When PbSrSeS (space group #123) is calculated with r2SCAN+rVV10, the calculated band gap is 1.1 eV.

We ran r2SCAN on Mg2PN3 (space group #9) and found that its calculated band gap is 4.0 eV. When Mg2PN3 (Cmc21) is measured, the band gap is 5.3 eV (powder, N K-edge X-ray emission and absorption spectroscopy).

We ran r2SCAN+rVV10 on PaNaO3 (space group #129) and found that its net moment is 0.0 μB/atom.

We ran r2SCANh on InTaO4 (space group I41md) and found that its calculated least direct gap is 4.21 eV and its density is 8.15 g/cm³.

When WTi5Zr3AlO20 (space group #1) is calculated with r2SCAN, the shear modulus is 85 GPa and the Young's modulus is 222 GPa.

We ran the study of a defect (r2SCAN+rVV10, along one configuration coordinate) on carbon replacing nitrogen in orthorhombic zinc silicon nitride and found that its room-temperature width of the acceptor's emission band is 0.54 eV and its defect's Huang-Rhys factor is 7.9.

We ran r2SCAN on a (0001) slab of PtPrSb (space group #187) and found that its work function is 1.9 eV.

We ran r2SCAN on ZrSc2O (space group #65) and found that its density is 4.65 g/cm³, its energy above competing phases is 40 meV/atom, its cohesive energy is 5.72 eV/atom and its states at Fermi level is 0.89 per eV per atom.

We ran PBEsol on a (010) slab of TaMgLi3O5 (space group #2) and found that its surface energy is 0.8 J/m2.

When Y2Te3 (diyttrium tritelluride) (space group #12) is calculated with r2SCAN+D4, the energy of formation is -1.6 eV/atom.

We ran r2SCAN on a (111) slab of Zr5Ba2N8 (space group #8) and found that its surface energy is 1.1 J/m2.

When GdLa2KO4I2 (space group #123) is calculated with HSE06, the calculated least direct gap is 3.61 eV and the calculated band gap with spin-orbit coupling is 3.59 eV.